[HISS] rhombohedral Sn3AgAu3 (R-3, no. 148): theoretical bandgap energy = 0.0 eV
[HISS+SOC] cubic TlHgYMg (110) surface (F-43m, no. 216), 7.6 Å film: theoretical bandgap energy = 0.0 eV
[HSE12] ZrTiO4 (P-421m): theoretical bandgap energy = 4.4 eV; vs experimental value: ZrTiO4 (alloy, Pbcn): band gap = 3.65 eV (diffuse reflectance at room temperature)
[r²SCAN] MgMnAu2, (110) film, about 9 Å thick, with Al for the outermost Mg: theoretical bandgap energy = 0.0 eV